First-principles data

Formula, Space group, Case, Method, Calculated band gap [eV], measured
ordered Ge₀.₁₂₅Si₀.₈₇₅C, Pm, on the lattice of SnSi7C8, TPSS, 2.06, -
ordered PbS₀.₅Se₀.₅, Pmm2, -, HSE03, 0.78, "PbS0.5Se0.5 (alloy, Fm-3m): band gap = 0.33 eV (300 K)"
Mg₃S₂Se, I4̄m2, -, HSE06@PBE, 3.93, -
2H-AlP, -, -1% biaxial strain in the (0001) plane, revPBE+D3(BJ), 1.99, "unstrained AlP (sphalerite, F-43m): band gap = 2.5 eV (298 K)"